crystal; symmetry; system; measured; method; result
NaGaO2; I-42d; -; NaGaO2 (Pna21): volume 13.12 Å³/atom (diffraction); DFT (r2SCAN); atomic volume 12.8 A^3/atom
YPtSb; F-43m; temperature: 300; -; Boltzmann equation in r2SCAN; "r2SCAN direction-averaged lattice thermal conductivity κL at 300 K 4.18 W/m-K; lowest directional κL at 300 K (r2SCAN, phonon BTE) 4.18 W/m-K; κL,max/κL,min at 300 K (r2SCAN, BTE) 1.00; mean relative phonon linewidth at 300 K (BTE, r2SCAN) 1.3 %; wave-like tunneling fraction of the lattice thermal conductivity at 300 K from the Boltzmann transport equation with r2SCAN 1 %"
rhombohedral Li2C6I; #160; -; -; r2SCAN+rVV10, for the best-conducting or the mean polarisation; lowest plasmon resonance energy (max-conductivity or avg. polarization) 2.45 eV
orthorhombic CeCo2B6; #71; -; -; a learned potential, quasi-harmonic to first order, on a structure that the potential relaxed and DFT didn't; MLIP-predicted c-axis CTE at 300 K 4.0 ppm/°C
Th2Ni2SnBi; P-4m2; -; -; linear response in PBEsol; λep 0.43
orthorhombic LiHCO2·H2O; #38; -; -; vdW-DF3-opt2; theoretical VBM–CBM gap 4.64 eV
tetragonal TbTl7; #123; -; -; DFT (r2SCAN); formation energy from the elements -0.10 eV per atom
Na5Ir2(HF2)F10; C2; no spin; -; DFT (r2SCAN); atomic volume 12.5 A^3/atom
SrPd2Si2; I4/mmm; -; -; phonons alone in PBEsol, at 300 K; electron MFP at 300 K 5.6 nm
cubic LiCa4Rh3H12; #229; -; -; DFT (r2SCAN); electrical resistivity at 300 K 7.2 μΩ cm
tetragonal Ba4PtBiP; #123; -; -; DFT (r2SCAN); magnetic moment 0.00 Bohr magnetons per atom
gamma-SnF2; -; -; SnF2 (C2/c): density 4.85 g/cm³ (293 K), cohesive energy 3.81 eV per atom (heats of formation); DFT (r2SCAN); "calculated density 4.73 g/cm³; cohesive energy per atom 4.07 eV per atom"
RbTl3Br4; Pm-3m; -; -; an optimally tuned hybrid (PBE-based); "tuned amount of Fock exchange in the short range 43.8 %; spread Ω of the Wannier function used in the optimal tuning 3.53 Å²"
K4Si3B3O12Cl; P-43n; -; -; r2SCAN+rVV10; "calculated density 2.60 g/cm³; signed distance to the hull of all other phases (positive above) 85 meV per atom; cohesive energy per atom 5.81 eV per atom"
BeHCl; P212121; -; -; DFT (LDA); "inverse absorption coefficient α⁻¹ at 30.4 nm from time-dependent density functional theory 254.9 nm; inverse absorption coefficient α⁻¹ at 58.4 nm from time-dependent density functional theory 13.5 nm; reflectance at a wavelength of 30.4 nm from time-dependent density functional theory 0.32 %; reflectance at a wavelength of 58.4 nm from time-dependent density functional theory 8.7 %; 1/e absorption depth at 30.4 nm normalised to that at 58.4 nm 18.9"
cubic AuTl; #225; -; -; r2SCAN+rVV10; magnetic moment 0.00 Bohr magnetons per atom